Calculated properties

Compound; Symmetry; Theory; Result; experimental value
ZrTaSi2; Pmm2; DFT (PBE); "lattice parameter a 3.733 angstrom; cell parameter along the b axis 3.813 angstrom; c-axis lattice parameter 4.771 angstrom; crystal density 8.030 g/cc; mean NN distance 2.670 angstrom"; -
anti-CdI2-type dititanium monoxide; -; RPBE; V/N 12.6 Å3/atom; -
Hf₂RuTiO₈; No. 21; DFT (PBEsol); formation enthalpy -2.68 eV per atom; -
fluorite titanium(IV) oxide; No. 225; SCAN; calculated minimum vertical band gap 2.250 eV; TiO2 (anatase, I41/amd): smallest direct gap 3.98 eV (experiment quoted from earlier work)